First-principles data

GGA-PBE gives ZrPtS2Se2 [P3m1] (remark: doubtful: it includes the strain energy of another functional's geometry) a ΔEf of -1.0 eV atom⁻¹.

GGA-PBEsol predicts that PtZrP2 [P4/nmm] has an average DOS within approximately ±0.2 eV of the Fermi level of 0.469 states/eV per atom.

LDA predicts that B2 MgAu [Pm3̄m, cubic] (external pressure of 8 GPa) has an average DOS within approximately ±0.2 eV of the Fermi level of 0.256 states/eV per atom and an average electron speed at the Fermi level of 13.19 10⁵ m/s.

r²SCAN predicts that CsRbHfF₆ [P3m1, trigonal] (remark: doubtful: it includes the strain energy of another functional's geometry) has a ΔEf of -3.7 eV atom⁻¹.

PW91 predicts that LiCa₂GaO₄ [P4/mmm, tetragonal] has a cell volume per atom of 12 Å^3/atom.

HSE predicts that rhombohedral KNbO3 [R3m] (+2% biaxial strain in the (0001) plane) has a calculated band gap of 4.1 eV.

PBE+U predicts that Na₃V₃O₈ [P3̄m1, trigonal] has a lattice parameter along the a axis of 5.621 Å and a c of 6.881 Å.

SevenNet-0 (machine-learned potential) gives T1-phase NaNbO3 [Cmcm] (-3% biaxial strain in the (001) plane) a cell volume per atom of 12 Å^3/atom. As measured, unstrained NaNbO3 (Pbcm) has a volume of 11.92 Å³/atom (diffraction).

PBE+U gives Eu₅CuSb₃ [P6₃/mcm, hexagonal] a lattice parameter along the a axis of 9.574 Å and a c of 7.320 Å.

WC gives NaLiBi₂Hf₄O₁₂ [Pm, monoclinic] a calculated smallest direct gap of 3.623 eV.

GFN1-xTB (tight binding) predicts that WMo3Se8 [Imm2] (+1.6% biaxial strain in the (010) plane) has an effective mass of electrons of 0.85 m0.

GGA-PBE gives Al3As2Sb [I-4m2] (+1% biaxial strain in the (001) plane) a cell volume per atom of 26 Å^3/atom.